Simulation summary

revPBE+D3 gives B1 cerium monosulfide a c33 of 277 GPa, a c44 of 27.5 GPa and a c66 of 27.5 GPa. PBE0 predicts that tetragonal thallium indium selenide has a c33 of 78.6 GPa, a c44 of 9.9 GPa and a c66 of 10.1 GPa. Experiment gives it a C33 of 83.54 GPa (single crystal, ultrasonic pulse-echo overlap), a C44 of 11.88 GPa (single crystal, ultrasonic pulse-echo overlap) and a C66 of 11.24 GPa (single crystal, ultrasonic pulse-echo overlap). revPBE+D3 predicts that AuIn2 in Fm-3m has a c33 of 88.6 GPa, a c44 of 22.1 GPa and a c66 of 22.1 GPa. r2SCANh gives Ni3Sn4 in C2/m a c33 of 190 GPa, a c44 of 76.3 GPa and a c66 of 50.0 GPa. r2SCANh predicts that NbFeSb in F-43m has a c33 of 363 GPa, a c44 of 74.4 GPa and a c66 of 74.4 GPa. HSEsol predicts that chalcopyrite copper indium ditelluride has a c33 of 71.5 GPa, a c44 of 30.9 GPa and a c66 of 31.4 GPa. PBE gives diiron phosphide in P-62m a c33 of 308 GPa, a c44 of 105 GPa and a c66 of 97.7 GPa. LDA gives SrIn2As2 in P6_3/mmc a c33 of 94.2 GPa, a c44 of 31.1 GPa and a c66 of 34.4 GPa. optB88-vdW gives NaTl-type LiIn a c33 of 34.1 GPa, a c44 of 24.2 GPa and a c66 of 24.2 GPa. When it is measured, the C44 is 26.66 GPa (single crystal, 293 K, ultrasonic). vdW-DF-cx gives Ti3GeC2 in P63/mmc a c33 of 346 GPa, a c44 of 144 GPa and a c66 of 138 GPa. HSE06 predicts that B2 YMg has a c33 of 60.9 GPa, a c44 of 45.4 GPa and a c66 of 45.4 GPa. In experiments on YMg (Pm-3m), the C44 is 39 GPa. r2SCAN0 predicts that cubic strontium difluoride has a c33 of 132 GPa, a c44 of 35.1 GPa and a c66 of 35.1 GPa. In the lab, it shows a C44 of 31.87 GPa (single crystal, 300 K).